Computed values

Task: estimate the r²SCAN result for a sheet of 2H-WTe2 [P63/mmc, no. 194] (1 layer).
Answer: E_vac − E_CBM 3.60 eV

Task: estimate the GGA-PBEsol result for Y2ScInN4 [R-3m, no. 166].
Answer: lowest zone-center optical phonon frequency (negative if imaginary) 93.37 cm⁻¹

Task: estimate the GGA-PBEsol result for the (100) surface of HfTiO4 [P-421m, no. 113] (4.8 Å film).
Answer: VBM depth below vacuum 7.82 eV

Task: estimate the GGA-PBEsol result for SrPbO3 [Imma].
Answer: theoretical E_gap 0.50 eV
As measured, SrPbO3 (Pnma) has a band gap of 1.76 eV (optical).

Q: What does GGA-PBE give for a neutral Ti-on-Zr antisite in ZrTiN2 [P4/mmm] (32-atom cell)?
A: The average nearest-neighbor outward relaxation at the defect site is -0.048 Å and the displacement d_max of the most displaced host atom is 0.050 Å.

Q: What does GGA-PBEsol give for Pb substituting for Ti (next to 1 C and 5 N) in Hf2Ti6CN7 [I4/mmm] (1 in 12)?
A: The electronic density of states near the Fermi level (within about 0.4 eV) is 0.394 states/eV per atom.

Task: estimate the GGA-PBE result for the (100) surface of PtPd [C2/m, no. 12] (18.2 Å film).
Answer: E_surf 1.46 J m⁻²

Task: estimate the GGA-PBEsol result for NiPtAl14 [Cmmm, no. 65].
Answer: theoretical density 4.306 g/cm³, avg. NN distance r_NN 2.717 Å, lattice parameter along the a axis 5.607 Å, cell parameter along the b axis 15.54 Å, lattice constant c 5.588 Å and average bond length from Ni to its 12 closest atoms 2.721 Å

Q: What does GGA-PBE give for Si substituting for Ga in InGa2P3 [I-4m2] (1 in 10) (remark: doubtful: it includes the strain energy of another functional's geometry)?
A: The substitution energy E_sub is 1.40 eV.

Task: estimate the DFT-LDA result for neutral C in an interstitial position in rutile TiO2 [P42/mnm, no. 136] (24-atom cell, O-rich) (remark: doubtful: it includes the strain energy of another functional's geometry).
Answer: defect formation energy 4.64 eV

Task: estimate the GGA-PBE result for neutral B in an interstitial position in WMoN2 [P3m1, no. 156] (36-atom cell).
Answer: displacement d_max of the most displaced host atom 1.109 Å

Task: estimate the r²SCAN result for AlGa2B3N6 [Cm, no. 8].
Answer: theoretical minimum vertical band gap 4.317 eV

Task: estimate the SevenNet-0 (machine-learned potential) result for Ba2RuSnO6 [Fm-3m].
Answer: arithmetic mean of the Voigt and Reuss shear moduli 63.46 GPa, E_VRH 165.0 GPa, Γ-point frequency of the computational cell's topmost phonon branch 689.1 cm⁻¹, Hill-averaged Poisson ratio 0.300, polycrystalline longitudinal sound velocity 5.678 km/s and S-wave velocity of the polycrystalline material 3.034 km/s

Q: What does GGA-PBEsol give for the (11-20) surface of La2ScAlO6 [R-3, no. 148] (8.3 Å film)?
A: The avg. NN distance r_NN is 1.997 Å, the slab thickness between the outermost nuclei is 7.475 Å and the shortest interatomic distance is 1.823 Å.

Q: What does GGA-PBE give for the (11-20) surface of MoP [P-6m2] (9.7 Å film)?
A: The E_vac − E_F is 4.57 eV.

Task: estimate the GGA-PBEsol result for a neutral Lu vacancy (site 2 of 2) in Lu2TaNbO8 [P2] (24-atom cell) (remark: doubtful: the cell isn't fully relaxed).
Answer: total spin moment m_s of the cell 3 Bohr magnetons and highest spin moment of any atom 0.474 Bohr magnetons

Task: estimate the MACE-MPA-0 (machine-learned potential) result for the (111) surface of L12 PtFe3 [Pm-3m, no. 221] (4.3 Å film).
Answer: E_surf 1.79 J m⁻²

Q: What does r2SCAN+rVV10 give for Ge4SSe2Te [Pm]?
A: The lattice parameter along the a axis is 4.599 Å, the cell parameter along the b axis is 3.836 Å and the lattice constant c is 11.01 Å.

Task: estimate the GGA-PBE result for TiMo3N2 [Imm2, no. 44].
Answer: lattice parameter along the a axis 4.245 Å, cell parameter along the b axis 4.263 Å and lattice constant c 7.978 Å

Task: estimate the rev-vdW-DF2 result for a sheet of BN [P-6m2, no. 187] (3 layers).
Answer: cleavage energy 0.38 J m⁻²

Q: What does GGA-PBEsol give for the (11-20) surface of CdMgSSe [P3m1, no. 156] (4.2 Å film)?
A: The VBM depth below vacuum is 6.37 eV.

Task: estimate the GGA-PBEsol result for the (100) surface of rutile RuO2 (6.7 Å film).
Answer: E_surf 1.70 J m⁻²

Task: estimate the GGA-PBEsol result for LiMnAs [P4/nmm, no. 129] (remark: not the ground state).
Answer: electronic density of states near the Fermi level (within about 0.2 eV) 0.594 states/eV per atom, spin polarisation in the vicinity of the Fermi level -26.36 % and highest spin moment of any atom 1.631 Bohr magnetons
As measured, LiMnAs (tetragonal, antiferromagnetic, P4/nmm) has an ordered moment of 3.72 μB (for Mn, 1.6 K, neutron powder diffraction).

Task: estimate the PET-OMat-S+D3(BJ) (machine-learned potential) result for InGa3As4 [P-43m, no. 215].
Answer: V/N 24.3 A^3/atom

Task: estimate the GGA-PBE result for a sheet of WMoS4 [C2/m, no. 12] (1 layer).
Answer: VBM depth below vacuum 5.80 eV

Task: estimate the rev-vdW-DF2 result for a sheet of WMoSeTe3 [Pm, no. 6] (1 layer).
Answer: E_f -0.18 eV/atom

Task: estimate the GGA-PBE result for substitutional Se on the Sb site in Na2Mg2SbAs [Pmma, no. 51] (1 in 4) (remark: doubtful: it includes the strain energy of another functional's geometry).
Answer: substitution energy E_sub -0.43 eV

Q: What does MACE-MPA-0 (machine-learned potential) give for WMoSi4 [I41/amd, no. 141]?
A: The arithmetic mean of the Voigt and Reuss shear moduli is 188.3 GPa, the E_VRH is 460.7 GPa, the elastic modulus C11 is 582.7 GPa, the elastic modulus C12 is 120.2 GPa, the elastic modulus C13 is 129.3 GPa and the elastic modulus C33 is 574.4 GPa.

Q: What does GGA-PBE give for GaAl4As5 [R3m]?
A: The lowest zone-center optical phonon frequency (negative if imaginary) is 47.03 cm⁻¹.

Task: estimate the TPSS result for substitutional Ag on the Mg site (next to 10 Mg and 2 Sn) in Mg6SnAs [Amm2, no. 38] (16.7% Ag).
Answer: electronic density of states near the Fermi level (within about 0.4 eV) 0.325 states/eV per atom

Q: What does r²SCAN give for a neutral Ta self-interstitial in BaTa3O6 [Cm, no. 8] (30-atom cell, from the pure elements) (remark: doubtful: it includes the strain energy of another functional's geometry)?
A: The defect formation energy is 4.20 eV.

Task: estimate the GGA-PBE result for a neutral Cd-on-Mg antisite (site 2 of 2) in Mg2CdZn2O5 [R3m] (30-atom cell).
Answer: average nearest-neighbor outward relaxation at the defect site 0.198 Å and displacement d_max of the most displaced host atom 0.199 Å